Ti2WAl9 (Fmmm) / PET-OMat-S (machine-learned potential) / K_0 121 GPa
ScCoAl5 (P4/mmm) / r²SCAN-L / density of electronic states g(E) within roughly 0.2 eV on either side of the Fermi level 0.316 states/eV per atom
Ag2HgBr2I2 (P1), +1.5% biaxial strain in the (010) plane / GFN1-xTB (tight binding) / average volume per atom 36 Å³/atom
B3 BeTe, +2.4% biaxial strain in the (110) plane, other dimensions held / HSE / theoretical min. direct gap 4.090 eV [expt.: unstrained BeTe (F-43m): smallest direct gap = 4.1 eV (298 K)]
Ga4In2N3Sb3 (P3m1) / DFT-LDA / density of electronic states g(E) within roughly 0.4 eV on either side of the Fermi level 0.193 states/eV per atom
CsSe4TlY2 (P-6m2), +0.5% uniaxial strain along [0001] / HSE / theoretical min. direct gap 3.040 eV
LiORb (P4/nmm) / DFT-LDA (remark: doubtful: it relaxed to a cell whose proportions differ from the given one's by over 8%; without LO-TO splitting) / highest-frequency Γ mode without LO–TO splitting 580 cm⁻¹
AlPt7 (Fm-3m), on the lattice of Ir7Al / GGA-PBEsol / electron-phonon coupling strength λ 0.343 / electron mean free path at 300 K 6.749 nm
PbSiSn2 (P-6m2), -3% uniaxial strain along [0001] / HSE / theoretical band gap 0.0 eV
Sr3GeO (Imma) / MACE-MPA-0 (machine-learned potential) / formation energy -1.5 eV atom⁻¹
NiAs-type ScTe (P63/mmc) / DFT-LDA (remark: without LO-TO splitting) / highest-frequency Γ mode without LO–TO splitting 238 cm⁻¹
Cd2O3Sr (P-3m1) / HSE / theoretical band gap 2.0 eV
F6NaRb2Rh (Fm-3m) / GGA-PBEsol / average volume per atom 15 Å³/atom [expt.: volume = 15.31 Å³/atom (diffraction)]
K2FeGeTe4 (I-42m) / GGA-PBEsol / modulus of rigidity (Hill average) 10.05 GPa / Young's modulus E in the Hill approximation 25.86 GPa / elastic tensor component C11 32.24 GPa / elastic tensor component C12 13.78 GPa / elastic tensor component C13 9.19 GPa / elastic tensor component C33 56.58 GPa
ZrN (P-62m) / HSE / lowest optical phonon frequency at Γ (imaginary shown as negative) 133.5 cm⁻¹
Ba2CaNb2O9Sr (P-3m1) / GGA-PBEsol / m_e* 0.90 mₑ
TaPd (P4/nmm) / SCAN / average volume per atom 16 Å³/atom
Al5InN6 (P31m) / r²SCAN-L / average volume per atom 11 Å³/atom
CaGeNi (P4/nmm) / r²SCAN / ρ_ph(300 K) in the ab plane 29.22 μΩ-cm / c-axis ρ_e-ph at 300 K 69.70 μΩ-cm / electron-phonon coupling strength λ 0.542 / electron mean free path at 300 K 4.064 nm
Ag2CaCl6Sn (R3) / DFT-LDA / average volume per atom 24 Å³/atom
NbNi5 (F-43m) / r²SCAN+rVV10 / formation energy -0.2 eV atom⁻¹
AgPdY2 (P4/mmm) / OFR2 / Fermi velocity averaged over the Fermi surface 5.811 10⁵ m/s
MnPd (P4/mmm) / OFR2 / magnetic moment per atom 0.0 μB/atom
half-Heusler GeIrNb / optB88-vdW / m_e* 0.22 mₑ
BaRb2Sn2Te4 (C2/m) / HSE / D_calc 4.761 g/cm³ / average nearest-neighbor distance 3.152 Å / lattice parameter a 19.40 Å / b-axis lattice constant 4.539 Å / unit-cell parameter c 9.486 Å / conventional unit cell angle β 118.1 degrees
MgPb2SSe2 (P-3m1) / PET-OMAD-S (machine-learned potential) / modulus of rigidity (Hill average) 30.00 GPa / Young's modulus E in the Hill approximation 75.90 GPa / elastic tensor component C11 89.11 GPa / elastic tensor component C12 30.97 GPa / elastic tensor component C13 39.24 GPa / elastic tensor component C33 87.71 GPa
BaCaPt2N2 (P-4m2) / GGA-PBEsol (remark: doubtful: two programs disagree under PBEsol) / ħω_p,c 0.680 eV / c-axis resistivity scaling figure of merit (ρ_0λ) 559.1 10⁻¹⁶ Ω m²
PbAs2Te4 (R-3m), on the lattice of GeAs2Te4 / r²SCAN / theoretical min. direct gap 0.619 eV
CuAl2-type FeGe2 / PBEsol+SOC / density of electronic states g(E) within roughly 0.2 eV on either side of the Fermi level 0.500 states/eV per atom / maximum spin magnetic moment on a single atom 1.333 μ_B / maximum on-site orbital magnetic moment (absolute value) 0.023 μ_B [expt.: ordered moment = 1.2 μB (for Fe)]
AgNbZr2 (P4/mmm) / MACE-MPA-0 (machine-learned potential) / average volume per atom 21 Å³/atom
AgInTaZn (P4mm), on the lattice of ZrAgZnIn / DFT-LDA / density of electronic states g(E) within roughly 0.2 eV on either side of the Fermi level 0.333 states/eV per atom / Fermi velocity averaged over the Fermi surface 5.215 10⁵ m/s
BrClH2Na4O2 (Pm) / r²SCAN (remark: without LO-TO splitting) / highest-frequency Γ mode without LO–TO splitting 3773 cm⁻¹